First-principles data

| Compound | Symmetry | Case | Theory | Theoretical bandgap [eV] | experimental value |
|---|---|---|---|---|---|
| Ni3Fe2Mn | P4/mmm, No. 123 | ε_biax = +1% in the (001) plane | PBEsol | 0.00 | - |
| Zr3LaSi4 | Pm, No. 6 | ε_biax = -2.25% in the (001) plane | PBE | 0.00 | - |
| AlNbN2 | P-3m1, No. 164 | ε_biax = +2.4% in the (0001) plane | PBE | 0.00 | - |
| Lu2YSc3O9 | P3m1 | +3% biaxial strain in the (0001) plane, other dimensions held | AM05 | 3.18 | - |
| AlBNAs | P-6m2 | at 4.5 GPa | HSE06 | 0.00 | - |
| SnCuMg6 | Amm2, No. 38 | ε_biax = +1% in the (001) plane | PBE+D3(BJ) | 0.00 | - |
| CdMg2O3 | C2/m, No. 12 | ε_biax = +0.75% in the (100) plane | r²SCAN+D4 | 2.56 | - |
| 8H-SiC | - | P63mc configuration 1 prior to optimization | WC | 1.67 | band gap 2.86 eV (8H, indirect, exciton gap) |
| GaAgK2H6 | Fm-3m, No. 225 | at 3 GPa | PBE | 0.00 | - |
| Pt3S4Se2 | P-3m1, No. 164 | ε_biax = -1.5% in the (0001) plane | HSEsol | 0.58 | - |
| CaSn3Se2S2 | P4/mmm | -1% biaxial strain in the (001) plane | LDA | 0.00 | - |
| PtSr2SO6 | I4/m, No. 87 | - | PBE | 1.37 | - |
| SnAl2SrO6 | R32, No. 155 | - | HSE06@PBE | 2.07 | - |
| AlInPAs | Pmm2, No. 25 | ε_biax = +1.2% in the (001) plane | revPBE | 0.94 | - |
| MnRb2Te2 | Ibam, No. 72 | ε_biax = -0.75% in the (001) plane | PBEsol | 0.74 | - |
| ordered Sn0.2Ge0.1Si0.7 | R3m, No. 160 | ε_biax = -1.5% in the (0001) plane | PBEsol | 0.00 | - |
| ordered WS0.75Se1.25 | P3m1, No. 156 | ε_biax = +1% in the (0001) plane | HSE06@PBE | 1.12 | - |
| ZnPb6Te7 | R-3m, No. 166 | - | HSE06 | 0.60 | - |
| TaCuS3 | Pnma, No. 62 | ε_biax = +1.5% in the (001) plane | HSE06 | 1.14 | TaCuS3 (Pnma): optical gap 1.0 eV (roughly, at an unstated temperature, by diffuse reflectance, on a powder) |
| δ-GaSe | P6_3mc, No. 186 | ε_biax = +1.2% in the (0001) plane | PBE+D4 | 0.51 | GaSe (P63mc): band gap 3.0 eV (film, 2 layers, 77 K, scanning tunnelling spectroscopy) |
| Al2GaInP4 | Pm, No. 6 | - | HSE06@PBE | 2.08 | - |
| ordered In0.75Ga0.25Se | P3m1, No. 156 | under uniaxial strain of -1% in the [1-100] direction | PBE+D3(BJ) | 0.38 | - |
| MgGeN2 | R3m, No. 160 | at 5 GPa | GW (G₀W₀@PBE) | 1.49 | MgGeN2 (Pna21): band gap 4.28 eV (film, optical transmittance) |
| ordered Cd0.75Hg0.25O | P4/mmm, No. 123 | same cell size and shape as MnCd3O4 | PBE | 0.00 | - |